First-principles data

[HSE06] CsBaHfNbO6 (space group F-43m): calculated bandgap energy = 3.81 eV
[r2SCAN] tetragonal BaMn₂Ge₂ (space group I4/mmm): maximum local magnetic moment = 3.92 Bohr magnetons, μ0M = 0.00 T, spin polarization ratio at the Fermi energy (absolute value) = 0.00 %, E(lowest non-FM order) − E(FM) = -92 meV per magnetic atom; vs expt.: ordered moment = 3.6 μB (for Mn, roughly, at 2 K, by neutron diffraction)
[r2SCAN] rhombohedral Mg₂B₂N (space group R-3m): net spin moment = 0.00 μB per atom
[HSE06] WRu2Zn (space group Fm-3m): atomic volume = 13.9 Å3/atom
[r²SCAN+rVV10] monoclinic NaC₄ (space group C2/m): net spin moment = 0.00 μB per atom
[HSE06] trigonal (NH₄)₂BiTeF₃ (space group P3m1): calculated bandgap energy = 2.25 eV
[r2SCAN] trigonal Sc₁₂C₅S₇ (11-20) (space group P-31m): vacuum work function = 3.63 eV
[a learned potential, on a structure that the potential relaxed and DFT didn't] rhombohedral CsTi₂SbO₆ (space group R3): volume after relaxation with a machine-learning interatomic potential instead of DFT = 17.16 Å3/atom, E_f (MLIP energy and geometry, not DFT-relaxed) = -2.638 eV atom⁻¹, MLIP energy above competing phases (MLIP-relaxed structure, no DFT relaxation) = 40 meV per atom
[an independent-particle absorption spectrum (r²SCAN, shifted to HSE06's gap)] trigonal Li₆Zn₂In₄Ga₈Se₁₂S₅ (space group P-3m1): calculated energy of the absorption threshold above the fundamental gap = 0.44 eV, 589 nm birefringence = 0.033, 589 nm refractive index = 2.78
[strained cells' levels (r²SCAN, without spin-orbit coupling)] Cu2CdGeSe2S2 (space group C2): DP constant for holes = 1.9 eV
[r2SCAN] Al2Ge2O7 (space group C2/c), temperature: 300: largest eigenvalue of κ_lat (r2SCAN, phonon BTE, T = 300 K) = 12.05 W m-1 K-1, average lattice thermal conductivity κL at 300 K without isotope scattering (Boltzmann transport equation, r2SCAN) = 12.00 W m-1 K-1, four-phonon (4ph) share of scattering among the phonons responsible for heat transport at 300 K from the Peierls–Boltzmann equation in r2SCAN = 9.4 %, phonon mean free path at which the normalized cumulative κL reaches 0.5 (BTE with r2SCAN, T = 300 K) = 110.7 nm, a-axis lattice thermal conductivity at 300 K (r2SCAN, phonon BTE) = 11.79 W m-1 K-1, κph(300 K) parallel to b from the Peierls–Boltzmann equation at the r²SCAN level = 12.00 W m-1 K-1
[Boltzmann transport at a constant relaxation time (r²SCAN's bands fitted to HSE06's, with spin-orbit coupling)] rhombohedral ScInSe₂ (space group R-3m), temperature: 600, bands: hse06, doping: 21: maximum p-type power factor at 600 K (τ = 10 fs) = 6.8 μW/(cm K²), peak thermoelectric power factor (PF) for holes along the most favourable axis at 600 K with a constant relaxation time of 10 fs = 12.9 μW/(cm K²), p-type power factor anisotropy at 600 K (best-axis peak over worst-axis value at the same doping) = 3.4
[r²SCAN+U] corundum-type Co₄Nb₂O₉: maximum local magnetic moment = 2.59 Bohr magnetons, μ0M = 0.00 T, E(lowest non-FM order) − E(FM) = -4 meV per magnetic atom; vs expt.: ordered moment = 3 μB (for Co, approximate, neutron diffraction)
[r²SCAN+rVV10] monoclinic Ag₂In₄Se₇ (space group C2): atomic volume = 28.1 Å3/atom
[r2SCAN] tetragonal KCu₄Se₃ (001) (space group P4/mmm): E_surf = 0.33 J/m^2
[r2SCAN] rhombohedral NaHf₃Pt₃CuSn₂Sb₂ (space group R3m): atomic volume = 21.2 Å3/atom
[r²SCAN+rVV10] NO2F (space group Cmc21), (311) surface: E_surf = 0.14 J/m^2
[r²SCAN+rVV10] orthorhombic BPH₆ (100) (space group Pmn2₁): E_surf = 0.11 J/m^2
[a thermal average over PBEsol's bands (fitted to HSE06's, with spin-orbit coupling)] tetragonal BeCdSn₂P₄ (space group I-4): electron conductivity mass m*c from the HSE06 band structure = 0.267 m0
[Boltzmann equation in PET-MAD, on a structure that the potential relaxed and DFT didn't] BeAl2S4 (space group I-42m), temperature: 300, grain: 20: mean LTC in 20 nm grains at 300 K from Boltzmann transport calculations using a machine-learned force field = 5.65 W m-1 K-1
[G0W0 from r²SCAN, with spin-orbit coupling where it matters, at 300 K] trigonal HfZr₂Se₆ (space group P-31m), start: r²SCAN, carriers: electrons: G0W0 electron density-of-states effective mass = 1.83 m0
[r2SCAN] monoclinic LaSmTa₂O₈ (space group P2): maximum zone-center phonon frequency without the nonanalytic correction = 802 1/cm, scattering efficiency S of the strongest band at Raman shifts from 120 to 400 cm⁻¹ = 80.3 10⁻⁹ per cm and steradian, peak area of the strongest Raman mode in the 120–400 cm⁻¹ region normalized to the area of the entire spectrum = 10 %, total Raman efficiency S_tot in the 120–400 cm⁻¹ window without LO lines = 312.0 10⁻⁹ per cm and steradian
[r2SCAN] monoclinic yttrium niobate: ΔHf = -3.46 eV atom⁻¹
[HSE06] orthorhombic ZnGaGeN₃ (space group C222₁): calculated min. direct gap = 2.95 eV, calculated fundamental gap including spin–orbit effects = 2.95 eV, mass density = 6.10 g/cc, E_compound − E_competing phases = 16 meV per atom; vs expt.: ZnGaGeN3 (alloy, P63mc): band gap = 3.03 eV (diffuse reflectance)
[r²SCANh, of the electrons alone, at long wavelengths] triclinic YMg₅Al₉C₁₀ (space group P1): birefringence δ = 0.238, optical index n = 2.759
[r2SCAN] monoclinic LaBi₃Te₆ (110) (space group C2/m): E_surf = 0.29 J/m^2
[HSE06] monoclinic NaCaTi₂W₂Co₄GeAs₅ (space group Pm): calculated min. direct gap = 0.93 eV
[r2SCAN] cubic scandium dodecaboride: shear modulus of elasticity = 202 GPa, elastic modulus (E) = 466 GPa
[r²SCAN+rVV10] rhombohedral tin diselenide (SnSe₂) (space group R-3m): mass density = 5.78 g/cc, E_compound − E_competing phases = -65 meV per atom, atomisation energy per atom = 3.40 eV atom⁻¹; vs expt.: SnSe2 (P-3m1): cohesive energy = 3.03 eV per atom (heats of formation); SnSe2 (trigonal, P-3m1): density = 6.01 g/cm³
[r2SCAN] tetragonal KCu₆Se₂ (space group P4/mmm): shear modulus of elasticity = 24 GPa, elastic modulus (E) = 62 GPa
[Meep, on r²SCAN+D4 with the gap of HSE06] Li4Cu2Te3 (space group P-3m1): wire-grid PER at 248 nm = 39.5 dB, wire grid polarizer transmission (248 nm) = 40 %
[HSE06] monoclinic Na₂CuAl₃Se₆ (space group C2/c): calculated bandgap energy = 3.05 eV